Crystal; Space group; Case; Theory; Result; experiment
CaGaAl₃ON₄; R3m; -; r2SCAN meta-GGA; "density ρ 3.87 g cm⁻³; energy relative to competing phases 66 meV per atom; energy of cohesion 5.45 eV atom⁻¹"; -
Y₂AlSi; Amm2; -; DFT (PBEsol); net magnetization 0.00 μB/atom; -
GaAsHBr; P3m1; -; HSE06+D3; net magnetization 0.00 μB/atom; -
T2-MgAl₂C₂; -; -; r2SCANh; ε_s 19.5; -
ZrMo₈O₂₆; P1̄; -; an optimally tuned hybrid (PBE-based); "tuned amount of Fock exchange in the short range 21.1 %; spatial spread of the Wannier orbital on which the hybrid functional is tuned 1.16 Å²"; -
Ge₅P₁₂Se₅; P2₁/m; -; r2SCAN+rVV10; energy per unit area required to peel a layer from the bulk 15.5 meV/Å^2; -
Ni₃GaH(111) surface; Pm3̄m; non-spin-polarized; r2SCAN meta-GGA; γ_surf 1.75 J/m^2; -
Cu₂WO₄; I4₁/a; -; r2SCAN meta-GGA; net magnetization 0.00 μB/atom; -
Ba2NiTeO6; P-3m1; -; HSE06 hybrid DFT; "maximum phonon frequency ω_max at Γ (HSE06, no NAC) 761 1/cm; HSE06 integrated intensity of the strongest infrared band 1134 km/mol per formula unit; ΣI_IR/V (all modes, HSE06) 48.53 km/mol per Å³; relative contribution of the most intense peak to the total infrared intensity at the HSE06 level 17 %; wavenumber of the most intense infrared band calculated with HSE06 633 1/cm"; Ba2NiTeO6 (R-3m): highest zone-centre phonon 750.7 cm⁻¹ (powder, Raman at ambient conditions)
K₄SnO₄(011) surface; P1̄; -; r2SCAN meta-GGA; γ_surf 0.36 J/m^2; -
NaTaO₃(011̄2) surface; R3̄c; -; r2SCAN meta-GGA; ionisation energy 5.59 eV; -
BiSc₅Se₄; Immm; -; the Boltzmann equation for a metal (r2SCAN, scaled by Ziman's formula, with PBEsol's spin-orbit correction); electron-phonon resistivity at 77 K in the Ziman approximation 18.46 micro-ohm cm; -
NaPd₃HgPb₄; P6/mmm; -; r2SCAN meta-GGA; "elastic shear modulus 6 GPa; E-modulus 16 GPa"; -
Sc₅Zr₄TiCo₅Ni₅As₁₀; R3m; -; r2SCAN with the gap of HSE06, with independent particles; "imaginary part of the film's refractive index at 365 nm 2.55; film n at 365 nm 3.89"; -
YTiNbO₆(111) surface; P2₁/c; -; r2SCAN meta-GGA; γ_surf 1.26 J/m^2; -
CuIn₂AsS₂; I4̄m2; -; HSE06 hybrid DFT; theoretical E_g 0.64 eV; -
VO₂F; Cc; -; r2SCAN meta-GGA; incompressibility 32 GPa; -
MgPt₂Be₂; P4/mbm; -; r2SCAN meta-GGA; "density ρ 11.50 g cm⁻³; energy relative to competing phases -31 meV per atom; energy of cohesion 4.92 eV atom⁻¹; electronic density of states at the Fermi level N(E_F) 0.21 per eV per atom"; -
ZnGa₄S₇; C2; -; r2SCAN meta-GGA; net magnetization 0.00 μB/atom; -
Ir₂Si₃S₃; R3̄; temperature: 900, bands: hse06, carriers: holes, doping: 19; perturbation theory (r2SCAN); AMSET input high-frequency relative permittivity 10.6; -
Li₂GeSiO₂N₂; Pmn2₁; -; HSE06 hybrid DFT; theoretical E_g 2.93 eV; -
PbS₅; P2₁/m; temperature: 300, bands: hse06, carriers: holes, doping: 19; AMSET (r2SCAN's bands fitted to HSE06's, with spin-orbit coupling); "μ_p at room temperature from AMSET 50 cm²/Vs; AMSET hole mobility along the second-best axis at room temperature 32 cm²/Vs; fraction of hole scattering due to polar phonons in the pure crystal at room temperature 99 %; 1/τ_POP (holes, pure crystal, 300 K) 75.0 per ps; AMSET-calculated mobility at room temperature for a hole concentration of 10¹⁹ cm⁻³ 64 cm²/Vs; AMSET electrical conductivity at room temperature for a hole concentration of 10¹⁹ cm⁻³ 103 S/cm"; -
CuBe₆; R3̄; spin-orbit: if heavy; r2SCAN meta-GGA; "logarithmic average phonon frequency ω_log in r2SCAN, including any spin-orbit correction 35.8 meV; clean-limit λ_L (r2SCAN, SOC-corrected where applicable) 35 nm; intrinsic coherence length ξ_0 (r²SCAN, SOC-corrected where applicable) 8243 nm; λ⟨ω²⟩ (r2SCAN, with any SOC correction) 784 meV²"; -
B₂₁O₂₄N₅; C2; -; HSE06 hybrid DFT; formation enthalpy -2.22 eV atom⁻¹; -